optB86b-vdW gives LiNa2SbS4 in P-42m, no. 111 a volume of 35.7 Å³/atom. WC predicts that zinc-blende GaN in F-43m has a volume of 11.4 Å³/atom. In experiments on GaN (P63mc), the volume is 11.52 Å³/atom (diffraction). HISS gives Ag2Au3Ni3 in Fmm2, no. 42 (remark: doubtful: the cell isn't fully relaxed) a volume of 15.8 Å³/atom. vdW-DF2 predicts that ordered AlP0.25Sb0.75 in I-42m, no. 121 has a volume of 29.1 Å³/atom. MACE-MPA-0 (machine-learned potential) predicts that Ti3C2N in P-3m1, no. 164 has a volume of 10.0 Å³/atom. GGA-PBEsol predicts that GaNb in Cmcm, no. 63 has a volume of 16.2 Å³/atom. r²SCAN predicts that orthorhombic lanthanum scandium oxide in Pnma, no. 62 has a volume of 13.3 Å³/atom. Experimentally, LaScO3 (Pnma) has a volume of 13.31 Å³/atom (diffraction). revTPSS predicts that RhKO2 in R3m, no. 160 has a volume of 12.8 Å³/atom. mBEEF predicts that Cs2RbAsF6 in Fm-3m (+1.6% uniaxial strain along [110]) has a volume of 21.7 Å³/atom. PET-OMAD-S (machine-learned potential) predicts that In2Hf2N in R-3m, no. 166 has a volume of 18.2 Å³/atom. HSE12 predicts that ZnPdSr2N in P4/mmm, no. 123 has a volume of 21.7 Å³/atom. LDA predicts that Ir3Cr in Pm-3m, no. 221 (-1.5% (110) biaxial strain) has a volume of 13.0 Å³/atom. PET-MAD-S 1.6 (machine-learned potential) predicts that Au4Al3Ca in P4/mmm, no. 123 has a volume of 17.8 Å³/atom. HSE gives AlLaGe2 in P-3m1, no. 164 a volume of 23.0 Å³/atom. HSE gives MgHgZn3S5 in R3m a volume of 21.6 Å³/atom. GGA-PBEsol gives AlIn3Sb2As2 in C2, no. 5 a volume of 29.7 Å³/atom. HSE gives Sn2Li2TlCsS4 in Cm, no. 8 (remark: doubtful: it relaxed to a cell whose proportions differ from the given one's by over 8%) a volume of 29.0 Å³/atom. r²SCAN predicts that ScK3Cl6 in R-3, no. 148 ([0001] axis strained uniaxially by +0.8%) has a volume of 30.5 Å³/atom. PET-OMAD-S (machine-learned potential) predicts that Al5AuLa in P4/mmm, no. 123 has a volume of 19.5 Å³/atom. PET-OMAD-S (machine-learned potential) predicts that Sn4Rh4CaSr in Cmmm, no. 65 ([001] axis strained uniaxially by +3%) has a volume of 21.8 Å³/atom. r²SCAN gives Sn2HfGeO8 in Cmmm, no. 65 a volume of 11.5 Å³/atom. r²SCAN predicts that CdMg2 in C2/c, no. 15 has a volume of 21.4 Å³/atom. MACE-MPA-0 (machine-learned potential) gives Ru2SrGeP in I4mm, no. 107 a volume of 18.9 Å³/atom. r²SCAN gives Ga4NP2As in R3m, no. 160 a volume of 18.6 Å³/atom. HSE12 predicts that Zn2AuLa3 in P4/mmm, no. 123 has a volume of 27.2 Å³/atom. GGA-PBEsol gives AgKRbAs in P2_1/m, no. 11 a volume of 30.4 Å³/atom. r²SCAN+D3(BJ) gives Cu2Bi2O2SSe in P4mm (+2.4% uniaxial strain along [001]) a volume of 16.6 Å³/atom. LDA predicts that CaCs2S2 in Ibam, no. 72 has a volume of 34.5 Å³/atom. r²SCAN+D3(BJ) predicts that c-Zr3N4 in I-43d (+1% biaxial strain in the (110) plane) has a volume of 11.1 Å³/atom. Measurements on unstrained Zr3N4 (I-43d) find a volume of 10.94 Å³/atom (diffraction). LDA predicts that CuAl2Se3I in Cm has a volume of 24.1 Å³/atom. PET-MAD-S 1.6 (machine-learned potential) gives Cd2MgS3 in P-3m1, no. 164 (+3% (0001) biaxial strain) a volume of 20.1 Å³/atom. GGA-PBEsol predicts that NiCoY2Se6 in R-3, no. 148 has a volume of 19.0 Å³/atom.